Calculated properties

We ran HSE06 on Y5GaGe3 (Cm) and found that its V/N is 24.0 Å³/atom. We ran SevenNet-0 (machine-learned potential) on orthorhombic RuB2 and found that its V/N is 9.0 Å³/atom. In experiments on RuB2 (Pmmn), the volume is 8.97 Å³/atom (diffraction). We ran PBEsol on Y6MnSn2 (P-62m, No. 189) and found that its V/N is 26.7 Å³/atom. We ran PET-OMat-S (machine-learned potential) on Au3Ag4 (C2/m, No. 12) and found that its V/N is 18.3 Å³/atom. We ran HSE06 on tetragonal perovskite SnTiO3 (P4mm, No. 99) and found that its V/N is 13.4 Å³/atom. We ran r2SCAN50 on Cs2NiCl5 (I4mm, No. 107) and found that its V/N is 33.2 Å³/atom. When Si5Ge3SnC (Cm) is calculated with r²SCAN, the V/N is 19.9 Å³/atom. We ran MS0 on Al2Se2Te (I41md, No. 109) and found that its V/N is 29.4 Å³/atom. We ran SevenNet-l3i5 (machine-learned potential) on Co2Ge (Pnma, No. 62) and found that its V/N is 11.6 Å³/atom. When ZrAg5 (C2/m, No. 12) is calculated with r²SCAN, the V/N is 18.0 Å³/atom. When Y3Ni2Zn (P4/mmm, No. 123) is calculated with PET-OMat-S (machine-learned potential), the V/N is 20.4 Å³/atom. When ScZr2Bi (Cmcm, No. 63) is calculated with PET-OMat-S (machine-learned potential), the V/N is 24.6 Å³/atom. When Rh4Pt5 (I4/mmm, No. 139) is calculated with PBEsol, the V/N is 14.3 Å³/atom. We ran MACE-MPA-0 (machine-learned potential) on In3Ga2P2As3 (C2, No. 5) and found that its V/N is 26.0 Å³/atom. When Hf4ZrS4Se6 (Cm, No. 8) is calculated with PET-OMat-S+D3(BJ) (machine-learned potential), the V/N is 23.3 Å³/atom. We ran rVV10 on TaRh3 (P63/mmc, No. 194) and found that its V/N is 15.1 Å³/atom. Experimentally, TaRh3 (Pm-3m) has a volume of 14.38 Å³/atom (diffraction). When CaAuAs (P63mc, No. 186) is calculated with PBEsol, the V/N is 21.8 Å³/atom. We ran r²SCAN on Bi2Sb2As3P (Cm, No. 8) and found that its V/N is 27.2 Å³/atom. We ran PBEsol on Ga4AlAsSb4 (Cm) and found that its V/N is 27.6 Å³/atom. We ran rev-vdW-DF2 on Ga2Se5 (C2/m) and found that its V/N is 24.9 Å³/atom. We ran PET-MAD-S 1.6 (machine-learned potential) on TiMoGe4 (F222) and found that its V/N is 15.2 Å³/atom. When BaSb2 (I41/amd, No. 141) is calculated with MACE-MPA-0 (machine-learned potential), the V/N is 33.6 Å³/atom. Experiment gives BaSb2 (P21/m) a volume of 35.13 Å³/atom (diffraction). When Mo3PtSe3STe4 (Cm, No. 8) is calculated with PET-MAD-S 1.6 (machine-learned potential), the V/N is 23.1 Å³/atom. We ran r²SCAN on ScRu2CoGa4 (R-3m, No. 166) and found that its V/N is 14.1 Å³/atom.